First-principles data

| compound | symmetry | case | functional | V/N [A^3/atom] | experiment |
|---|---|---|---|---|---|
| body-centered tetragonal Sn | I4/mmm | -2.4% biaxial strain in the (110) plane | r2SCAN meta-GGA | 27 | unstrained Sn (I4/mmm): volume = 29.51 Å³/atom (diffraction) |
| γ-PbCsBr$_3$ | - | - | PET-MAD-S 1.6 (machine-learned potential) | 38 | volume = 39.66 Å³/atom (293 K, diffraction) |
| PdNi3Ge4 | Pm | - | SevenNet-0 (machine-learned potential) | 14 | - |
| cubic Laves phase Zn$_2$Zr | - | at 4 GPa | DFT-LDA | 15 | Zn2Zr (Fd-3m) at ambient pressure: volume = 16.86 Å³/atom (diffraction) |
| Cu$_5$Mo | R$\bar{3}$c | +3% biaxial strain in the (0001) plane | DFT-LDA | 12 | - |
| Al$_2$InN$_2$As | I$\bar{4}$m2 | - | DFT-LDA | 15 | - |
| TiZrPb$_2$O$_6$ | I4mm | - | r2SCAN meta-GGA | 14 | - |
| InAl2BSb4 | P3m1 | - | DFT-LDA | 27 | - |